First-principles data

r²SCAN predicts that NbNiCo4 (space group F-43m) (remark: without LO-TO splitting) has a highest phonon wavenumber at q = 0 (without LO–TO splitting) of 390 cm^-1.
PBEsol predicts that NbTaV (space group Imma) (+3% shear strain between [100] and [001]) (remark: without LO-TO splitting) has a highest phonon wavenumber at q = 0 (without LO–TO splitting) of 343 cm^-1.
PBEsol gives TiGeO4 (space group I41/a) (remark: without LO-TO splitting) a highest phonon wavenumber at q = 0 (without LO–TO splitting) of 789 cm^-1.
r²SCAN gives Hf2Ti3Pt (space group R-3m) (remark: without LO-TO splitting) a highest phonon wavenumber at q = 0 (without LO–TO splitting) of 365 cm^-1.
r2SCAN+D3(BJ) predicts that InGaSSe (space group P63mc) (+0.75% shear strain between [1-100] and [0001]) (remark: without LO-TO splitting) has a highest phonon wavenumber at q = 0 (without LO–TO splitting) of 312 cm^-1.
HSE06 predicts that TiNbVW (space group F-43m) (at 6 GPa) (remark: without LO-TO splitting) has a highest phonon wavenumber at q = 0 (without LO–TO splitting) of 241 cm^-1.
PBEsol predicts that tetragonal SrMoO4 (-0.75% biaxial strain in the (001) plane) (remark: without LO-TO splitting) has a highest phonon wavenumber at q = 0 (without LO–TO splitting) of 890 cm^-1. Experimentally, unstrained SrMoO4 (I41/a) has a highest zone-centre phonon of 887 cm⁻¹ (powder, Raman).
HSE06 predicts that Sr2Y2O5 (space group C2/m) (remark: without LO-TO splitting) has a highest phonon wavenumber at q = 0 (without LO–TO splitting) of 537 cm^-1.
PBEsol gives cubic BAs (space group F-43m) (+0.8% uniaxial strain along [110]) (remark: without LO-TO splitting) a highest phonon wavenumber at q = 0 (without LO–TO splitting) of 690 cm^-1. When unstrained BAs (zinc blende, F-43m) is measured, the highest zone-centre phonon is 697.7 cm⁻¹ (single crystal, Raman spectroscopy).
PET-OMat-S (machine-learned potential) gives Zn7S2Se2Te3 (space group R3m) (remark: without LO-TO splitting) a highest phonon wavenumber at q = 0 (without LO–TO splitting) of 299 cm^-1.
HSE06 gives Pt3PdSi2 (space group C222) (remark: without LO-TO splitting) a highest phonon wavenumber at q = 0 (without LO–TO splitting) of 385 cm^-1.
PBEsol gives P2Te2SeS (space group P-1) (remark: without LO-TO splitting) a highest phonon wavenumber at q = 0 (without LO–TO splitting) of 458 cm^-1.